Calculated properties

rock-salt chromium(III) nitride (Fm-3m)
functional: r2SCAN+rVV10
volume per atom: 8.8 Å³ per atom
experiment: volume 8.92 Å³/atom (diffraction)

Sc2ZrN3 (C2/m)
functional: DFT-r2SCAN
volume per atom: 11.6 Å³ per atom

Sc3Mg2Pd3 intermetallic (P63/mcm)
functional: DFT-r2SCAN
volume per atom: 18.7 Å³ per atom

AgCuZnGeTe4 (I-4)
functional: r2SCAN+rVV10
volume per atom: 28.4 Å³ per atom

Er2Cu11Ga6 intermetallic (R-3m)
functional: DFT-r2SCAN
volume per atom: 14.2 Å³ per atom

HgAl2Se4 (mercury aluminum selenide) (Fd-3m)
functional: DFT-r2SCAN
volume per atom: 23.1 Å³ per atom
experiment: HgAl2Se4 (I-4): volume 24.99 Å³/atom (diffraction)

CaMgZnN2 (calcium magnesium zinc nitride) (P3m1)
functional: DFT-HSE06
volume per atom: 12.6 Å³ per atom

DyMnAl intermetallic (Imma)
functional: DFT-r2SCAN
volume per atom: 19.9 Å³ per atom

G-phase Mg6Ni16Si7
functional: DFT-r2SCAN
volume per atom: 12.1 Å³ per atom

CaCo3O(PO4)3 (P21/m)
functional: r2SCAN+U
volume per atom: 11.7 Å³ per atom

Ba2PtGa intermetallic (Amm2)
functional: r2SCAN+rVV10
volume per atom: 31.8 Å³ per atom

Ba2GeTe4 (P21/m)
functional: r2SCAN+rVV10
volume per atom: 37.9 Å³ per atom